At the PBEsol level, cubic perovskite strontium hafnate shows an average volume per atom of 13.9 Å³ per atom.

Experimentally, MnGa2O4 (Fd-3m) has an ordered moment of 3.6 μB (cubic, for Mn, 4.2 K). According to r2SCAN, normal spinel manganese gallate has a largest atomic spin magnetic moment of 4.466 μB.

According to PBEsol, Sn9Si7 in Cmm2 (+1.6% biaxial strain in the (001) plane) has a lattice constant a of 8.676 Å, a b lattice parameter of 8.679 Å, a cell parameter along the c axis of 11.94 Å, a D_calc of 4.671 g/cm³, a mean nearest-neighbour distance of 2.575 Å and a d_min(Sn–first shell) of 2.597 Å.

According to PET-OMat-S+D3(BJ) (machine-learned potential), W3MoSe6Te2 in Pmm2, No. 25 (remark: without LO-TO splitting) has a highest-frequency Γ mode without LO–TO splitting of 330 cm^-1.

At the SevenNet-l3i5 (machine-learned potential) level, AuCuAl2O4 (gold copper aluminum oxide) in P-6m2, No. 187 shows a formation energy from the elements of -1.98 eV atom⁻¹.

At the PBEsol level, K2Ag2SiGeO6 in C2, No. 5 shows an average volume per atom of 14.7 Å³ per atom.

At the PBE level, rock-salt tantalum carbide (ε_[001] = +3%, uniaxial) (remark: doubtful) shows an E(ε) − E(0) of 21.33 meV/atom.

At the LAK level, ScSi2NbO8 in I-4m2, No. 119 ((110) plane strained biaxially by -3.6%) shows an electron band mass of 1.81 m0.

According to r2SCAN, Ba2PbSnO6 (barium lead tin oxide) in P4/mmm, No. 123 (ε_[110] = +0.5%, uniaxial) has an average volume per atom of 15.0 Å³ per atom.

In the lab, Ge0.25Si0.75 (diamond-type random alloy, Fd-3m) shows a highest zone-centre phonon of 502 cm⁻¹ (film, 300 K, Raman scattering). At the PET-OMAD-S (machine-learned potential) level, ordered Ge0.25Si0.75 in R3m, No. 160 (pressurized to 1 GPa) (remark: without LO-TO splitting) shows a highest-frequency Γ mode without LO–TO splitting of 494 cm^-1.

At the PET-OMat-S (machine-learned potential) level, anhydrite (CaSO4) in Cmcm (-1.6% biaxial strain in the (001) plane) shows an E(ε) − E(0) of 3.218 meV/atom and a mean in-plane stress σ∥ (positive = tensile) of -2.569 GPa.

According to r2SCAN, AlNO4 in P3_121, No. 152 (+3% shear deformation between [0001] and [1-100]) has an E(ε) − E(0) of 1.357 meV/atom and a shear component of the stress tensor of 1.441 GPa.

According to Tersoff (force field), SiGe in P-3m1 (+1.5% biaxial strain in the (0001) plane) has an E(ε) − E(0) of 5.863 meV/atom and a mean in-plane stress σ∥ (positive = tensile) of 2.874 GPa.

According to LAK, ordered In0.75Al0.25P in Pm, No. 6 has an orientationally averaged effective hole mass (harmonic average) of 0.314 m0.

At the PBE level, MgCdZn2O4 (magnesium cadmium zinc oxide) in Cm, No. 8 ((001) plane strained biaxially by +2%) shows a d_max from Cd to its first coordination shell of 2.216 Å and a (001) out-of-plane strain of -2.276 %.

At the rev-vdW-DF2 level, PbSi2C2Sn in P3m1, No. 156 ((0001) plane strained biaxially by -0.75%) shows a lattice constant a of 3.131 Å, a cell parameter along the c axis of 11.75 Å, a D_calc of 6.758 g/cm³, a mean nearest-neighbour distance of 2.113 Å, a d_min(Pb–first shell) of 2.812 Å and a d_max from Pb to its first coordination shell of 3.131 Å.